| compound | symmetry | case | observed | method | remark | result |
|---|---|---|---|---|---|---|
| Au3 S3 Sc3 Se1 Te2 | Cm | - | - | vdW-DF3-opt2 | doubtful: it includes the strain energy of another functional's geometry | heat of formation -0.99 eV per atom |
| Lu5 S1 Se4 | I4/mmm | - | - | DFT (r2SCAN) | - | heat of formation -1.84 eV per atom |
| monoclinic As2Te3 | - | [001]–[010] shear strain: +4.5% | - | PET-OMat-S+D3(BJ) (machine-learned potential) | - | E(ε) − E(0) 6.817 meV per atom; tangential stress 1.757 GPa |
| At1 Cl2 F3 Si1 | Cmce | at 0.5 gigapascals | - | r2SCAN+D3(BJ) | - | direction-averaged hole mass mh (harmonic mean) 1.210 m0 |
| Hg3 Pb1 S1 Te3 | R3m | - | - | SevenNet-0 (machine-learned potential) | - | heat of formation -0.18 eV per atom |
| Cd4 S1 Te3 | Pm-3m | - | - | DFT (r2SCAN) | - | density of states within about 0.2 eV of the Fermi energy 0.379 states/eV per atom |
| Al2 Mg3 Pd4 | P-3m1 | - | - | PET-MAD-S 1.6 (machine-learned potential) | - | lowest zone-center optical phonon frequency (negative if imaginary) 78.73 cm^-1 |
| Y2AuPd3 | P4mm | +1.5% uniaxial strain along [100], other dimensions held | - | BLYP | doubtful | density of states within about 0.2 eV of the Fermi energy 0.403 states/eV per atom |
| Cu2 Ni6 Pb11 Sn1 | Pm | - | - | DFT (r2SCAN) | - | density of states within about 0.4 eV of the Fermi energy 0.492 states/eV per atom |
| Nb3 Os1 | P4/mmm | - | - | DFT (r2SCAN) | - | density of states within about 0.2 eV of the Fermi energy 0.457 states/eV per atom; Fermi-surface average of vF 6.321 10⁵ m/s |
| Sb2 Sn1 Zn1 | I-42d | - | band gap 0.4 eV | HISS | - | computed VBM–CBM gap 0.91 eV |
| Al2 As1 P1 | R3m | -2.4% (10-10) biaxial strain, out-of-plane dimension fixed | - | DSH | - | computed minimum direct energy gap 2.967 eV |
| Ag1 F12 Sb2 | P-1 | under biaxial strain of -0.8% in the (001) plane | - | rVV10 | - | E(ε) − E(0) 0.227 meV per atom; average in-plane stress (σxx + σyy)/2 (tensile > 0) -0.274 GPa |
| laitakarite (Bi4Se3) | - | uniaxially strained by -1.2% along [11-20] | unstrained Bi4Se3 (R-3m): volume 30.08 Å³/atom (diffraction) | HSE06+D3(BJ) | - | volume per atom 28.6 Å³ per atom |
| ScGe2BiTe5 | P3m1 | -2% biaxial strain in the (0001) plane | - | rev-vdW-DF2 | - | direction-averaged hole mass mh (harmonic mean) 0.192 m0; E(ε) − E(0) 6.210 meV per atom; average in-plane stress (σxx + σyy)/2 (tensile > 0) -1.678 GPa |
| Ca1 Cu2 Sn2 | C2/m | - | - | DFT-PBEsol | - | lowest zone-center optical phonon frequency (negative if imaginary) 98.04 cm^-1 |
| Cd3Zn2Te4Se | Cm | - | - | DFT (r2SCAN) | - | volume per atom 31.1 Å³ per atom |
| V2Cr2C3 | C2/m | +0.5% biaxial strain in the (001) plane | - | TM | - | density of states within about 0.2 eV of the Fermi energy 0.663 states/eV per atom |
| Ga4NAs2P | R3m | at 5 GPa | - | mBEEF | doubtful: the cell may not be fully relaxed | density of states within about 0.2 eV of the Fermi energy 0.050 states/eV per atom |
| P1 Sb1 Sr3 | Pmmn | - | - | hybrid DFT (HSE06) | - | onset energy of strong light absorption (abs. coeff. 10/μm) 2.240 eV; reflectance R at λ = 589 nm 31.05 %; real refractive index (589 nm) 3.500; imaginary refractive index (589 nm) 0.234; real refractive index (193 nm) 1.419; imaginary refractive index (193 nm) 1.723 |
| Bi2 Ni1 Ru1 Ti2 | I-42d | under biaxial strain of +0.8% in the (001) plane | - | hybrid DFT (HSE06) | - | strain perpendicular to the (001) plane -0.684 % |
| C6 Cl4 O2 | P21/c | under biaxial strain of +4.5% in the (001) plane | unstrained C6 Cl4 O2 (P21/c): volume 16.71 Å³/atom (123 K, diffraction) | r2SCAN+D3(BJ) | - | volume per atom 17.3 Å³ per atom |
| MgCu2F8 | I422 | - | - | PET-MAD-S 1.6 (machine-learned potential) | - | heat of formation -2.11 eV per atom |
| Co1 Ru3 Sc2 | R-3m | uniaxially strained by +2% along [0001] | - | DFT-PBEsol | - | average strain perpendicular to the loading direction -0.519 % |
| Cu4 Ni3 Ru1 | Cmm2 | - | - | DFT-PBEsol | - | bulk elastic modulus 208 GPa |
| Al1 Ga2 N3 | P-3m1 | - | - | r2SCAN+D3(BJ) | - | volumetric mass density 3.752 g/cc; mean nearest-neighbour distance 1.823 Å; unit-cell parameter a 3.157 Å; unit cell dimension c 21.37 Å; Ga-site bond length averaged over the 3 nearest neighbours 1.823 Å |
| C3I3Sb3 | R-3c | at 3 GPa | - | HSE06+D3 | - | me* 0.52 m0 |
| Cr1 Rb3 Te4 | I-43m | -1.5% (001) biaxial strain, out-of-plane dimension fixed | - | HSE12s | - | computed VBM–CBM gap 0.00 eV |
| Ge1 Se2 | I-42d | under biaxial strain of -1% in the (110) plane | unstrained Ge1 Se2 (I-42d): a = 5.731, c = 9.691 Å (powder X-ray diffraction); unstrained Ge1 Se2 (orthorhombic): density 4.345 g/cm³ | hybrid DFT (HSE06) | - | unit-cell parameter a 6.011 Å; unit cell dimension c 9.422 Å; volumetric mass density 4.499 g/cc; mean nearest-neighbour distance 2.366 Å; minimum first-shell distance around Ge 2.366 Å; first-shell Ge bond distance (max.) 2.367 Å |
| Ba1 Ge2 P2 | R-3m | - | - | BEEF-vdW | doubtful: it includes the strain energy of another functional's geometry | heat of formation -0.39 eV per atom |
| Hf1 Sn4 Ti5 | P4/m | - | - | DFT (r2SCAN) | - | density of states within about 0.2 eV of the Fermi energy 0.810 states/eV per atom |
| hexagonal LiO | - | - | - | DFT-PBEsol | - | me* 0.90 m0 |